crystal	space group	case	functional	volume per atom [Å^3/atom]	lab value
PtMn₃	P6₃/mmc	+3% uniaxial strain along [1-100]	LDA	11.4	unstrained PtMn3 (Pm-3m): volume 14.08 Å³/atom (diffraction)
rock-salt lead sulphide	-	-	LDA	25.0	volume 25.86 Å³/atom (120 K, diffraction)
ordered Mg₀.₂₅Cd₀.₂₅Zn₀.₅S	P3m1	-	GGA-PBE	22.3	-
ordered InP₀.₆Sb₀.₄	Cm	+1.2% biaxial strain in the (001) plane	GGA-PBEsol	29.1	-
ZrTiSi2	Pmmm	-	PET-OMat-S (machine-learned potential)	16.5	-
Ag₂CrTi₂	I4/mmm	at 7.5 GPa	GGA-PBEsol	15.5	-
PtNi	R3̄m	+2% biaxial strain in the (0001) plane	SevenNet-0 (machine-learned potential)	13.8	-
ordered SnS₀.₂₅Se₁.₇₅	P3m1	-	PBE+D3(BJ)	23.9	-
Bi₂VScO₆	C2/c	-	PBE+U	13.5	-
HgCs₂GeBr₆	P4/mmm	-1% biaxial strain in the (001) plane	GGA-PBEsol	33.0	-
Sn2TiSe3Te3	P3m1	-	optB88-vdW	28.4	-
InPS₄	I4̄	-	LDA	22.5	volume 23.87 Å³/atom (diffraction)
Na₃BN₂	P2₁/c	-1.6% biaxial strain in the (100) plane	PET-OMat-S (machine-learned potential)	13.8	unstrained Na3BN2 (P21/c): volume 13.87 Å³/atom (diffraction)
HfSi₂N₄	Pm	-2% uniaxial strain along [010]	PET-OMat-S (machine-learned potential)	12.1	-
MnNi3Al2	I4/mmm	I4/mmm order with 67% unlike pairs	GGA-PBEsol	11.7	-
titanium	Fm3̄m	-1.5% biaxial strain in the (110) plane	EAM (force field)	17.5	unstrained Ti (P63/mmc): volume 17.66 Å³/atom (diffraction)
MoV₃O₆	R3	+0.8% biaxial strain in the (0001) plane	PET-OMat-S (machine-learned potential)	11.3	-
Na2La2Ti3O10	I4/mmm	-	r2SCAN+D3(BJ)	12.3	volume 12.36 Å³/atom (diffraction)
Pb₂OF₅	C2/m	-	GGA-PBEsol	15.5	-
Ti₃Fe₂Bi₆O₁₈	Cm	-	PBE+U	13.6	-
Sn₄NiLi	I4/mcm	-	GGA-PBE	21.3	-
cubic perovskite cesium tin tribromide	-	-2% uniaxial strain along [110]	GGA-PBE	41.1	-
cadmium telluride	P6₃/mmc	-	PBE+D3(BJ)	27.7	CdTe (F-43m): volume 34.01 Å³/atom (diffraction)
ordered Ba₀.₅Sr₀.₅ZrO₃	Amm2	-	PBE+U	14.8	-
NbZr₄N₅	I4/mmm	-	GGA-PBEsol	11.5	-
tetragonal germanium oxide	-	+1% uniaxial strain along [100]	MACE-MPA-0 (machine-learned potential)	9.8	unstrained GeO2 (P42/mnm): volume 9.20 Å³/atom (diffraction)
ZrSiO	P4/nmm	-	PET-MAD-S 1.6 (machine-learned potential)	13.3	-
WSnSe₄	P2/m	-	rev-vdW-DF2	24.0	-
ordered Na₀.₅Li₀.₅Mn₂S₄	F4̄3m	-1% biaxial strain in the (110) plane	PET-OMat-S (machine-learned potential)	18.4	-
MoReO₆	P4mm	+2% uniaxial strain along [100]	GGA-PBEsol	13.6	-
ordered PbHf₀.₅Ti₀.₅O₃	P4mm	+3% biaxial strain in the (001) plane	LDA	13.4	-
InAu₂	P6₃/mmc	-	GGA-PBE	19.7	-